DFT results

r²SCAN predicts that Sc2Ti2N3 in C2/m, #12 has an average Bader volume per Sc atom of 9.8 Å³, an average Bader volume per Ti atom of 12.7 Å³ and an average Bader volume per N atom of 13.0 Å³.
r²SCAN+rVV10 predicts that La6AuSe5 in C2/m, #12 has a density of states at the Fermi level of 0.53 per eV per atom.
r²SCAN+U gives Ruddlesden-Popper Sr3Co2O7 a density of states at the Fermi level of 0.077 per eV per atom.
r²SCAN predicts that HfCoAs2 in P4/nmm, #129 has an occupation n_4p per As atom of 3.6 and a centre of gravity of the occupied As 4p states with respect to the Fermi energy of -4.62 eV.
r²SCAN gives Y5Ru4Cu in P4/mmm a 11 component of the elastic stiffness tensor in Voigt notation of 197 GPa, a 12 component of the elastic stiffness tensor in Voigt notation of 58.6 GPa, a 13 component of the elastic stiffness tensor in Voigt notation of 69.3 GPa, a 33 component of the elastic stiffness tensor in Voigt notation of 158 GPa, a 44 component of the elastic stiffness tensor in Voigt notation of 38.1 GPa and a 66 component of the elastic stiffness tensor in Voigt notation of 37.0 GPa.
HSE06 predicts that Mn3O5F in Pmn2_1, #31 has a calculated bandgap of 0.00 eV.
r²SCAN gives Mg16Al12Sn in Cm, #8 an average Bader volume per Mg atom of 8.3 Å³, an average Bader volume per Al atom of 33.7 Å³ and an average Bader volume per Sn atom of 39.3 Å³.
r²SCAN predicts that V3CrNi12 in P4/mmm, #123 has a magnetization of 0.36 T and a DOS spin polarization at EF of 93 %.
r²SCAN+U gives FeTiO3 (iron titanium trioxide) in Cc, #9 a 11 component of the elastic stiffness tensor in Voigt notation of 329 GPa, a 12 component of the elastic stiffness tensor in Voigt notation of 138 GPa, a 13 component of the elastic stiffness tensor in Voigt notation of 128 GPa, a 22 component of the elastic stiffness tensor in Voigt notation of 304 GPa, a 23 component of the elastic stiffness tensor in Voigt notation of 114 GPa and a 33 component of the elastic stiffness tensor in Voigt notation of 248 GPa.
r²SCAN gives CrAsTe in Pca21 an occupation n_3d per Cr atom of 4.8, a chromium 3d band centre (filled states only, valence band top at zero) of -1.77 eV, an occupation n_4s per As atom of 1.7, an arsenic 4s band centre (filled states only, valence band top at zero) of -10.29 eV, an occupation n_4p per As atom of 3.7 and an arsenic 4p band centre (filled states only, valence band top at zero) of -2.39 eV.
r²SCAN+rVV10 predicts that Ag2In2Te3S in C2 has a me* (DOS) of 0.085 m_e, a conduction band effective density of states Nc at 300 K of 6.2e+17 cm⁻³, an energy separation to the next conduction band of 1.67 eV, a mh* of 0.50 m_e, a hole DOS mass mdh of 0.63 m_e and a Nv at 300 K of 1.3e+19 cm⁻³.
r²SCAN predicts that B2 ScCu has an atomic volume of 16.9 Å^3/atom. Experimentally, ScCu (Pm-3m) has a volume of 17.26 Å³/atom (diffraction).